DFT results

GeTiN2 (R-3m, No. 166)
functional: DFT-PBE
cell length a: 3.056 Å
length of lattice vector c: 16.48 Å
D_calc: 5.550 g cm⁻³
mean nearest-neighbour distance: 2.176 Å

ScInN2 (P3m1)
functional: DFT (LDA)
cell length a: 3.511 Å
length of lattice vector c: 5.398 Å
D_calc: 5.412 g cm⁻³
mean nearest-neighbour distance: 2.094 Å

ZrTaNb2N4 (R-3m), at 12 GPa
functional: DFT-PBEsol
cell length a: 3.089 Å
length of lattice vector c: 30.25 Å
D_calc: 10.24 g cm⁻³
mean nearest-neighbour distance: 2.168 Å
smallest first-neighbour distance of nitrogen: 2.146 Å
maximum first-shell bond length around nitrogen: 2.219 Å

Sr5Bi3 (P63/mcm), +0.75% uniaxial strain along [11-20]
functional: DFT-PBEsol
cell length a: 9.648 Å
length of lattice vector c: 7.394 Å
D_calc: 5.908 g cm⁻³
mean nearest-neighbour distance: 3.362 Å
smallest first-neighbour distance of strontium: 3.308 Å
maximum first-shell bond length around strontium: 4.122 Å
measured: unstrained Sr5Bi3 (Mn5Si3 type, P63/mcm): a = 9.63, c = 7.67 Å, density = 5.77 g/cm³ (X-ray diffraction)

Mg3ZnSe4 (R-3m)
functional: DFT-PBEsol
cell length a: 3.823 Å
length of lattice vector c: 37.45 Å
D_calc: 4.772 g cm⁻³
mean nearest-neighbour distance: 2.692 Å

CuIn2Al3O8 (Cm, No. 8), +1.6% biaxial strain in the (001) plane
functional: DFT-PBE
cell length a: 17.37 Å
lattice parameter b: 3.321 Å
length of lattice vector c: 5.652 Å
D_calc: 5.142 g cm⁻³
mean nearest-neighbour distance: 1.913 Å
smallest first-neighbour distance of aluminum: 1.798 Å

GdCo9Si4 (I4/mcm, No. 140)
functional: PBE+U
cell length a: 7.708 Å
length of lattice vector c: 11.45 Å
measured: a = 7.77, c = 11.498 Å (polycrystal, powder X-ray diffraction)

TaNb2Se6 (C2/m, No. 12), -1.5% biaxial strain in the (001) plane
functional: PBE+D3(BJ)
cell length a: 17.63 Å
lattice parameter b: 3.378 Å
length of lattice vector c: 6.168 Å
D_calc: 7.600 g cm⁻³
mean nearest-neighbour distance: 2.568 Å
smallest first-neighbour distance of niobium: 2.559 Å

SiSn (Imm2), -1.2% biaxial strain in the (001) plane
functional: DFT-PBEsol
cell length a: 4.144 Å
lattice parameter b: 4.196 Å
length of lattice vector c: 18.18 Å
D_calc: 4.625 g cm⁻³
mean nearest-neighbour distance: 2.522 Å
smallest first-neighbour distance of tin: 2.571 Å

Y2Sc3N5 (Immm, No. 71)
functional: DFT-PBEsol
cell length a: 3.263 Å
lattice parameter b: 4.656 Å
length of lattice vector c: 16.39 Å
D_calc: 5.105 g cm⁻³
mean nearest-neighbour distance: 2.275 Å

Ta2WCN2 (Pm, No. 6), +1.2% uniaxial strain along [001]
functional: DFT (r2SCAN)
cell length a: 5.170 Å
lattice parameter b: 2.886 Å
length of lattice vector c: 5.299 Å
D_calc: 14.19 g cm⁻³
mean nearest-neighbour distance: 2.083 Å
smallest first-neighbour distance of tungsten: 2.135 Å

Ca2AgSn (Amm2, No. 38)
functional: DFT-PBEsol
cell length a: 4.783 Å
lattice parameter b: 3.912 Å
length of lattice vector c: 11.62 Å
D_calc: 4.686 g cm⁻³
mean nearest-neighbour distance: 3.054 Å
smallest first-neighbour distance of tin: 2.907 Å

BiNiO3 (P4mm)
functional: DFT-PBE
cell length a: 3.774 Å
length of lattice vector c: 4.141 Å
D_calc: 8.888 g cm⁻³
mean nearest-neighbour distance: 2.010 Å

WMoO6 (P4mm, No. 99)
functional: DFT (r2SCAN)
cell length a: 5.296 Å
length of lattice vector c: 4.013 Å
D_calc: 5.545 g cm⁻³
mean nearest-neighbour distance: 1.811 Å

Cu4Mn4PAs3 (Amm2, No. 38), -2% biaxial strain in the (001) plane
functional: DFT-PBEsol
remark: not the ground state; doubtful
cell length a: 3.419 Å
lattice parameter b: 6.922 Å
smallest first-neighbour distance of arsenic: 2.324 Å
maximum first-shell bond length around arsenic: 2.610 Å
strain perpendicular to the (001) plane: 1.229 %

WMoS2Se2 (P-6m2, No. 187), -1% uniaxial strain along [1-100]
functional: PBE+D3(BJ)
cell length a: 3.188 Å
length of lattice vector c: 12.48 Å
D_calc: 7.541 g cm⁻³
mean nearest-neighbour distance: 2.459 Å
smallest first-neighbour distance of sulfur: 2.412 Å
maximum first-shell bond length around sulfur: 2.420 Å